Computed values

CaMgAsO4F (space group C2/c), Na substituting for Ca, 1 in 4 / r²SCAN / total spin moment ms of the cell: 1 Bohr magnetons / largest on-site spin moment: 0.345 Bohr magnetons
AgAlO2 (space group P63/mmc), Pb substituting for Ag, 1 in 8 / HSE (remark: doubtful) / calculated largest energy gap near the Fermi level: 0.903 eV; vs measured: undoped AgAlO2 (Pna21): band gap 2.83 eV
MgHf₂Pd₉ (space group P4/mmm), neutral magnesium-on-hafnium antisite defect, 24-atom cell, μi = μi(pure element) / PET-OMAD-S (machine-learned potential) / defect formation energy: 1.87 eV
La2YRhPd2Sn3 (space group Amm2), (010) surface, 19.6 Å film / GGA-PBEsol / E_surf: 1.23 J m-2
Mo₂Se₃Te (space group P2/m), 2D sheet, N = 3 layers / r2SCAN+D3(BJ) (remark: doubtful) / IP: 5.23 eV
YRhNiB₂C (space group I-4m2), (100) surface plane, film thickness 3.6 Å / HSE (remark: doubtful: it includes the strain energy of another functional's geometry) / E_surf: 2.20 J m-2
CaNi₄O₈ (space group R-3m), sulfur dopant on an oxygen site (site 1 of 2), 1 in every 16 substituted / optPBE-vdW (remark: doubtful: the moment doesn't fit the electron count, so bands are partly filled on this k-mesh) / calculated occupied-unoccupied gap: 0.000 eV
Cu₂CdSnS₃Se (space group Cm), neutral selenium vacancy, 32-atom cell, μi = μi(pure element) / DFT-LDA (remark: doubtful: it includes the strain energy of another functional's geometry) / defect formation energy: 1.92 eV
Mg₂BrI₃ (space group Pm), 2D sheet, N = 3 layers / rVV10 / EA: 3.10 eV
L12 MnPd₃, (111) surface plane, film thickness 6.7 Å / HSE / largest on-site spin moment: 4.509 Bohr magnetons
Ti₂ZnAl (space group P4/mmm), (110) surface plane, film thickness 7.9 Å / r²SCAN / electronic density of states near the Fermi level (within about 0.2 eV): 1.125 states/eV per atom
Nb2BAs (space group P63/mmc) / r²SCAN / cell volume per atom: 14.9 Å³ per atom
Sr₂Bi₃ (space group Pnna) / DFT-LDA / electronic density of states near the Fermi level (within about 0.4 eV): 0.359 states/eV per atom
Hf₂TaSe₆ (space group R-3) / DFT-LDA / electronic density of states near the Fermi level (within about 0.4 eV): 0.395 states/eV per atom
YPd₃Au₄ (space group Immm), (100) surface plane, film thickness 9.9 Å / GAM (remark: doubtful: it includes the strain energy of another functional's geometry) / E_surf: 1.04 J m-2
Ti₆C₅O (space group C2/m) / GGA-PBEsol / calculated band gap: 0.00 eV
Sr₂MgIn₂ (space group P4/mbm), (100) surface plane, film thickness 15.8 Å / HISS / electronic density of states near the Fermi level (within about 0.2 eV): 0.598 states/eV per atom
Sc2N (space group P63mc), (11-20) surface, 9.6 Å film / r²SCAN / electronic density of states near the Fermi level (within about 0.2 eV): 0.916 states/eV per atom
Ti₆CoSb₂ (space group P-62m), neutral antimony vacancy, 27-atom cell, μi = μi(pure element) / r2SCAN+rVV10 / defect formation energy: 4.16 eV
Ti₂NbAl₉ (space group Immm), (001) surface plane, film thickness 17.2 Å / GGA-PBEsol / E_surf: 1.99 J m-2
Sr2Zn3 (space group Cmce) / r²SCAN / E_f: -0.20 eV atom⁻¹
Rb₂TeO₂F₄ (space group I4/m) / GGA-PBEsol / lowest zone-center optical phonon frequency (negative if imaginary): 67.64 1/cm
Sn₇Ge₉ (space group P1) / r2SCAN0 / calculated occupied-unoccupied gap: 0.000 eV
Y3Ir (space group Pnma), (100) surface, 7.2 Å film / GGA-PBEsol / electronic density of states near the Fermi level (within about 0.2 eV): 1.330 states/eV per atom
Cs2AgPbCl6 (space group I4/m), Br substituting for Cl (site 1 of 2), 1 in 18 / GGA-PBEsol / electronic density of states near the Fermi level (within about 0.4 eV): 0.152 states/eV per atom
In₇GaSe₄S₄ (space group P3m1), iodine dopant on a sulfur site (site 2 of 4), 1 in every 12 substituted / r2SCAN+rVV10 / energy of substitution: 1.56 eV
BaCuZn₂ (space group R3m) / PET-OMat-S (machine-learned potential) / cell volume per atom: 24.1 Å³ per atom
BaMnGa2Ge (space group P2/m), Cd substituting for Ga, 1 in 12 / r²SCAN / energy of substitution: 0.46 eV
CaCoNiSi₂ (space group I-4m2), (100) surface plane, film thickness 7.7 Å / PET-OMat-S (machine-learned potential) / E_surf: 1.43 J m-2
Co₄Pt₅Ni (space group P4/mmm) / AM05 (remark: doubtful: it includes the strain energy of another functional's geometry) / E_f: -0.05 eV atom⁻¹
Ga3AlAs4 (space group Pmm2), Si substituting for Ga (site 2 of 2), 1 in 12 / GGA-PBEsol (remark: doubtful) / energy of substitution: 1.40 eV
Al₅P₂Sb₃ (space group Imm2) / DFT-LDA (remark: doubtful: it includes the strain energy of another functional's geometry) / E_f: -0.29 eV atom⁻¹